zinc phosphorus triselenide (C2/m)
functional: r2SCAN+rVV10, averaged at 300 K
average hole effective mass: 0.61 m0

LiPd2H (I4/mmm), wavelength: 633, thickness: 10
functional: PBEsol
chroma: 6
planar-surface α_s: 32 %
daylight transmittance at a film thickness of 10 nm: 33 %
photon-energy span of the hyperbolic band: 0.00 eV
reflectance difference between polarizations at 633 nm: 4 points

HfTaB4 (P6/mmm)
functional: r2SCAN
crystallographic density D_x: 11.78 g cm⁻³
cohesive energy of the solid: 7.40 eV/atom
D(E_F): 0.20 per eV per atom

CaNiSn (Pnma)
functional: r2SCAN
formation enthalpy: -0.50 eV/atom

MgMn3S4 (Pm-3m)
functional: r2SCAN
formation enthalpy: -1.23 eV/atom

BaCaZr2O6 (P42mc)
functional: r2SCAN
crystallographic density D_x: 5.43 g cm⁻³
cohesive energy of the solid: 6.81 eV/atom

alumotantite (aluminum orthotantalate)
functional: r2SCAN+rVV10
magnetic moment per atom: 0.00 Bohr magnetons per atom

Li2SiN2 (I-42d)
functional: r2SCAN
atomic volume: 9.2 A^3/atom

Cs3HgCl5 (I4/mcm)
functional: r2SCAN
crystallographic density D_x: 3.95 g cm⁻³
energy above the lowest-energy combination of other phases: 6 meV atom⁻¹
cohesive energy of the solid: 2.81 eV/atom

PbTaSe2 (P-6m2)
functional: r2SCAN
atomic volume: 23.4 A^3/atom
measured: volume 23.96 Å³/atom (diffraction)

Li2RhBi (F-43m)
functional: a learned potential, Reuss's bound at 300 K, on a structure that the potential relaxed and DFT didn't
Reuss bulk modulus at 300 K from a machine-learning interatomic potential: 73.8 GPa

sodium trichlorostannate (Pnma)
functional: r2SCAN+rVV10
magnetic moment per atom: 0.00 Bohr magnetons per atom

K2ZrS2F2 (C2/m)
functional: HSE06
computed lowest direct bandgap: 2.71 eV

Ba2ZnAs2 (Ibam)
functional: r2SCAN
atomic volume: 30.7 A^3/atom
measured: volume 30.14 Å³/atom (200 K, diffraction)

aluminium orthovanadate (Cmcm)
functional: HSE06
computed bandgap energy: 4.76 eV

Rb2LiAlCl6 (Fm-3m)
functional: time-dependent LDA
position of the main maximum of −Im(1/ε) in TD-DFT: 22.9 eV

SrN2 (I4/mmm)
functional: r2SCAN
crystallographic density D_x: 4.15 g cm⁻³
energy above the lowest-energy combination of other phases: -185 meV atom⁻¹
cohesive energy of the solid: 4.44 eV/atom
D(E_F): 0.04 per eV per atom

thortveitite-type scandium digermanate
functional: r2SCAN
crystallographic density D_x: 4.20 g cm⁻³
energy above the lowest-energy combination of other phases: 10 meV atom⁻¹
cohesive energy of the solid: 6.01 eV/atom

Hg3Po2Cl2 (I2_13)
functional: r2SCAN+rVV10
crystallographic density D_x: 8.69 g cm⁻³
energy above the lowest-energy combination of other phases: -49 meV atom⁻¹
cohesive energy of the solid: 1.88 eV/atom

phenacite-type trigermanium tetranitride
functional: PBEsol
atomic volume: 12.4 A^3/atom

RhPd3H4 (Pm-3m)
functional: PBEsol
formation enthalpy: -0.10 eV/atom

La3O2NSe (R3m)
functional: r2SCAN, of the electrons alone, at long wavelengths
real part of the refractive index: 2.451
birefringence Δn: 0.099

Ti4Nb2O13 (C2/c)
functional: HSE06
computed lowest direct bandgap: 3.66 eV

YSbS (P4/nmm)
functional: r2SCAN
formation enthalpy: -1.60 eV/atom